{"formula": "Mo3S4Se4W", "sg": "Pm", "case": "+2% biaxial strain in the (001) plane", "xc": "rev-vdW-DF2", "average volume per atom [Å³ per atom]": 19.8}
{"formula": "HfMoO5", "sg": "Pm", "case": "+1.5% biaxial strain in the (001) plane", "xc": "PET-OMat-S+D3(BJ) (machine-learned potential)", "average volume per atom [Å³ per atom]": 13.9}
{"formula": "Hf2NiV", "sg": "P4/mmm", "xc": "MACE-MPA-0 (machine-learned potential)", "average volume per atom [Å³ per atom]": 17.0}
{"formula": "B2 AgMg", "xc": "LAK", "average volume per atom [Å³ per atom]": 19.1, "observed": "volume 18.16 Å³/atom (diffraction)"}
{"formula": "As4CZr5", "sg": "R-3m", "case": "at 6 GPa", "xc": "GGA-PBEsol", "average volume per atom [Å³ per atom]": 17.5}
{"formula": "PbSb", "sg": "P-6m2", "xc": "PET-OMAD-S (machine-learned potential)", "average volume per atom [Å³ per atom]": 28.2}
{"formula": "MgZr2O5", "sg": "Cmcm", "xc": "GGA-PBEsol", "average volume per atom [Å³ per atom]": 13.4}
{"formula": "SnO (tin(II) oxide)", "sg": "Fm-3m", "xc": "r²SCAN", "average volume per atom [Å³ per atom]": 16.3, "observed": "SnO (P4/nmm): volume 17.48 Å³/atom (diffraction)"}
{"formula": "ZnSc2GeO6", "sg": "I4/m", "xc": "GGA-PBEsol", "average volume per atom [Å³ per atom]": 10.4}
{"formula": "LuTaO4", "sg": "I-4m2", "xc": "MACE-MPA-0 (machine-learned potential)", "average volume per atom [Å³ per atom]": 14.5, "observed": "LuTaO4 (P2/c): volume 11.92 Å³/atom (diffraction)"}
{"formula": "Ga3As2Sb", "sg": "I-4m2", "xc": "GGA-PBEsol", "average volume per atom [Å³ per atom]": 24.6}
{"formula": "NiTe4Tl2Zr", "sg": "I-42m", "xc": "PET-OMat-S (machine-learned potential)", "average volume per atom [Å³ per atom]": 31.6}
{"formula": "PbS6Zn5", "sg": "P3m1", "xc": "GGA-PBEsol", "average volume per atom [Å³ per atom]": 21.1}
{"formula": "N5Ti4Zr", "sg": "R-3m", "case": "at 6 GPa", "xc": "PET-OMat-S (machine-learned potential)", "average volume per atom [Å³ per atom]": 9.9}
{"formula": "Nb3ZrO8", "sg": "Pmm2", "xc": "GGA-PBEsol", "average volume per atom [Å³ per atom]": 10.4}
{"formula": "AlAs (aluminium arsenide)", "case": "-2.4% uniaxial strain along [001]", "xc": "SCAN", "average volume per atom [Å³ per atom]": 22.6, "observed": "unstrained AlAs (F-43m): volume 22.67 Å³/atom (diffraction)"}
{"formula": "HfNb2O9Pb3", "sg": "Cmmm", "xc": "DFT-LDA", "average volume per atom [Å³ per atom]": 13.1}
{"formula": "BeO", "sg": "Fm-3m", "xc": "MACE-MPA-0 (machine-learned potential)", "average volume per atom [Å³ per atom]": 6.1, "observed": "BeO (P63mc): volume 6.90 Å³/atom (diffraction)"}
{"formula": "PtSiV", "sg": "F-43m", "xc": "r²SCAN", "average volume per atom [Å³ per atom]": 16.2}
{"formula": "As2BeGe", "sg": "R3m", "xc": "GGA-PBE", "average volume per atom [Å³ per atom]": 20.4}
{"formula": "cubic barium metastannate", "sg": "Pm-3m", "xc": "PET-OMAD-S (machine-learned potential)", "average volume per atom [Å³ per atom]": 14.0, "observed": "volume 13.87 Å³/atom (diffraction)"}
{"formula": "Br3EuRb", "sg": "Cmcm", "xc": "PBE+U", "average volume per atom [Å³ per atom]": 38.5}
{"formula": "V2Ag4GaSi", "sg": "R-3m", "xc": "SevenNet-l3i5 (machine-learned potential)", "average volume per atom [Å³ per atom]": 16.4}
{"formula": "4H-germanium", "xc": "revPBE", "average volume per atom [Å³ per atom]": 24.4, "observed": "Ge (Fd-3m): volume 22.63 Å³/atom (diffraction)"}